Simulation summary

According to PBEsol, an atomically thin sheet of VMoSe3Te has an average distance from each atom to its closest neighbor of 2.506 Å, a geometric thickness (center to center of the outermost atoms) of 3.520 Å, an a-axis length of 3.321 Å, a lattice constant b of 5.723 Å and a ⟨d_NN⟩ (V site, 6-fold coordination) of 2.504 Å.
At the PBEsol level, AlCoO3 (space group No. 221) shows an atomic volume of 9.4 Å3/atom.
According to PBE+rVV10L, MnTiAsSb (space group No. 156) has a net spin moment of 0.83 μB per atom.
According to PBE, ZrMoN2 (space group No. 166) has an electronic density of states near the Fermi level (within about 0.2 eV) of 0.525 states/eV per atom and a ⟨v_F⟩ of 4.836 10⁵ m/s.
At the SevenNet-l3i5+D3(BJ) (machine-learned potential) level, Hf2SnGeO8 (space group No. 71) (under uniaxial strain of -1.2% in the [100] direction) shows an atomic volume of 11.7 Å3/atom.
At the HSE06 level, SnSi3 (space group No. 160) shows a calculated E_g of 0.73 eV.
At the vdW-DF-C09 level, Mo2S3Se (space group No. 164) (+4.5% shear deformation between [1-100] and [11-20]) shows a calculated E_g of 0.54 eV. Measurements on Mo2S3Se (alloy, P63/mmc) find an optical gap of 1.79 eV (1 layer, photoluminescence).
At the PBE level, InGaAl2Sb4 (space group P-4m2) (-1% uniaxial strain along [110]) shows an E_strained − E_unstrained of 0.490 meV atom⁻¹ and an axial stress under uniaxial loading (tensile positive) of -0.481 GPa.
At the r2SCAN level, In3As2Sb (space group No. 8) (Cm-ordered, unlike-pair fraction 44%) shows an atomic volume of 30.7 Å3/atom.
According to LDA, SnGe7Se5Te3 (space group No. 6) has an electron band mass of 0.26 m0.
At the HSE06 level, an atomically thin sheet of As2Te3 (uniaxial Δa/a_0 = -1.5%, with a the shortest lattice vector) shows a calculated E_g (direct) of 1.268 eV.
According to PET-OMAD-S (machine-learned potential), MgZr2N3Br (space group No. 123) has a bulk modulus B of 140 GPa.
At the optB88-vdW level, Ba2ScNbO6 (space group No. 123) (-3% (001) biaxial strain) shows a calculated E_g of 0.50 eV.
At the PBE level, Ta2CuAl5 (space group P4/mmm) (on the lattice of Mo2CuAl5) shows an average distance from each atom to its closest neighbor of 2.672 Å and a ⟨d_NN⟩ (Ta site, 12-fold coordination) of 2.760 Å.
At the PBEsol level, Hf3AuZn2 (space group No. 164) shows an a-axis length of 4.662 Å, a c lattice constant of 5.722 Å, a D_calc of 13.31 g/cc, an average distance from each atom to its closest neighbor of 2.835 Å, a minimum first-shell distance around Au of 2.861 Å and a distance from gold to the furthest atom in its first coordination sphere of 2.870 Å.
According to PBE+D3(BJ), VPtSSe3 (space group No. 6) has an a-axis length of 5.495 Å, a lattice constant b of 3.556 Å, a c lattice constant of 5.877 Å, a D_calc of 7.450 g/cc, an average distance from each atom to its closest neighbor of 2.424 Å and an angle β between the conventional lattice vectors a and c of 91.64 deg.